First-principles data

- Se4Sn2Te2V (P3m1): optPBE-vdW calculated electronic band gap 0.00 eV
- Sr2ScAuO6 (Fm-3m), at 3 GPa: mTASK (remark: doubtful) orientationally averaged effective hole mass (harmonic average) 2.200 m_0
- AcBi2Li3 (P-3m1): SevenNet-l3i5 (machine-learned potential) cell volume per atom 26.5 Å^3/atom
- CrHfN4Ti2 (R3m), at 8 GPa: PBEsol near-Fermi-level density of states (DOS, window half-width ≈ 0.2 eV) 0.320 states/eV per atom, spin polarisation near the Fermi level -22.33 %, largest local magnetic moment (spin contribution) 2.042 μ_B
- C20H12F2N4O4 (C2/c): rVV10 unit-cell edge length a 10.23 Å, b lattice parameter 9.594 Å, length of lattice vector c 17.19 Å, D_calc 1.634 g cm⁻³, average nearest-neighbor distance ⟨d_NN⟩ 1.187 Å, conventional unit cell angle β 98.78 degrees; vs measured: a = 10.8, b = 9.616, c = 17.421 Å (single crystal, 293 K, single-crystal diffraction, on the paper's own axes)
- Au2CuSn (P4/mmm): OFR2 cell volume per atom 17.1 Å^3/atom
- AlFeH6K (P312): HSE06 calculated electronic band gap 3.55 eV
- CeAg3As2 (P-3m1), on the lattice of CeAg3Sb2: rMS-RPBEl near-Fermi-level density of states (DOS, window half-width ≈ 0.2 eV) 0.383 states/eV per atom, spin polarisation near the Fermi level 94.40 %, largest local magnetic moment (spin contribution) 0.970 μ_B
- V3CrC4 (P4/mmm): HSE06 single-crystal elastic constant C33 734.2 GPa, single-crystal elastic constant C44 216.6 GPa, polycrystalline Poisson's ratio ν (Hill average) 0.223, v_L (polycrystal) 10.44 km/s, S-wave velocity of the polycrystalline material 6.231 km/s, elastic-constant Debye temperature T_D 1005 K
- MgLi4P2 (P42/mnm): MACE-MPA-0 (machine-learned potential) formation energy per atom -0.61 eV atom⁻¹
- FeTi2Si2 (C2/m), -2% biaxial strain in the (001) plane: r2SCAN power reflection coefficient at 589 nm 53.78 %, real part of the complex refractive index at 589 nm 3.307, extinction coefficient at 589 nm 3.174, real part of the complex refractive index at 193 nm 2.002, extinction coefficient at 193 nm 2.055
- Al5AsGaN5 (P1): HSE06 unit-cell edge length a 4.609 Å, b lattice parameter 5.592 Å, length of lattice vector c 6.503 Å, D_calc 3.990 g cm⁻³, average nearest-neighbor distance ⟨d_NN⟩ 1.942 Å, minimum first-shell coordination distance d_min of N 1.889 Å
- Au2CaIn8Sr (Pmm2): PET-OMat-S (machine-learned potential) Voigt–Reuss–Hill shear modulus 5.76 GPa, Young's modulus (Voigt–Reuss–Hill average) 16.45 GPa, polycrystalline Poisson's ratio ν (Hill average) 0.428, v_L (polycrystal) 2.473 km/s, S-wave velocity of the polycrystalline material 0.878 km/s, elastic-constant Debye temperature T_D 99.40 K
- AlCuNi (P3m1): HSE06 formation energy per atom 0.02 eV atom⁻¹
- LuO3Y (Pnma), +1.5% biaxial strain in the (100) plane: HSE06 calculated electronic band gap 5.90 eV
- In (I4/mmm), +3% uniaxial strain along [001]: TM cell volume per atom 25.2 Å^3/atom; vs measured: unstrained In (I4/mmm): volume 25.49 Å³/atom (diffraction)
- Ba4O12Ru3Ti (R-3m): r2SCAN net magnetization 0.20 μB per atom
- AsC2V4Zn (P-6m2), +0.75% uniaxial strain along [11-20]: r²SCAN+D3(BJ)-ATM near-Fermi-level density of states (DOS, window half-width ≈ 0.2 eV) 0.509 states/eV per atom, E_strained − E_unstrained 0.618 meV per atom, uniaxial tensile stress (negative in compression) 2.115 GPa
- CdAl4SbAs3Se (Pm): HSE06 calculated electronic band gap 1.58 eV
- GaInMgO6Si (R3): mBJ orientationally averaged effective hole mass (harmonic average) 2.173 m_0
- Co8Ta2TiW (P-4m2), at 8 GPa: PBEsol real part of the complex refractive index at 589 nm 2.668, real part of the complex refractive index at 193 nm 1.280
- cadmoselite (CdSe), -2.4% uniaxial strain along [1-100]: HSE06 mean ε_trans 0.835 %
- In2AlGaSe4 (P1): r2SCAN median of the optical transition energies 3.806 eV
- Al2BaIn2SrTe8 (P422): PBEsol Voigt–Reuss–Hill shear modulus 13.76 GPa, Young's modulus (Voigt–Reuss–Hill average) 34.69 GPa, single-crystal elastic constant C11 38.63 GPa, single-crystal elastic constant C12 15.73 GPa, single-crystal elastic constant C13 13.39 GPa
- Co2HfIr2Tl2Zr (P-4m2): LDA near-Fermi-level density of states (DOS, window half-width ≈ 0.2 eV) 0.620 states/eV per atom, spin polarisation near the Fermi level 6.24 %, largest local magnetic moment (spin contribution) 0.816 μ_B
- Mg3STe3Zn (R3m): HSE06 cell volume per atom 29.6 Å^3/atom
- Cu2InMnSe4 (I-42m): LDA near-Fermi-level density of states (DOS, window half-width ≈ 0.2 eV) 0.314 states/eV per atom, spin polarisation near the Fermi level 98.60 %, largest local magnetic moment (spin contribution) 3.867 μ_B
- NO2PbTa (P4/mmm), on the lattice of BaTaNO2: GW (G0W0 from PBE) calculated electronic band gap 1.12 eV
- MgMn3Ni3Y5 (Imm2): MACE-MPA-0 (machine-learned potential) cell volume per atom 20.3 Å^3/atom
- HI3 (P2_1/m): rev-vdW-DF2 average distance from the I site to the atoms in its nearest-neighbour shell 2.382 Å
- NiAs-type SeTi, at 3 GPa: PBEsol cell volume per atom 16.1 Å^3/atom; vs measured: SeTi (P63/mmc) at ambient pressure: volume 17.06 Å³/atom (diffraction)
- In4B2P3As3 (P3m1): PET-OMAD-S (machine-learned potential) single-crystal elastic constant C44 16.81 GPa, polycrystalline Poisson's ratio ν (Hill average) 0.358, Vickers hardness (empirical model) 3.275 GPa, v_L (polycrystal) 4.397 km/s, S-wave velocity of the polycrystalline material 2.069 km/s, elastic-constant Debye temperature T_D 248.1 K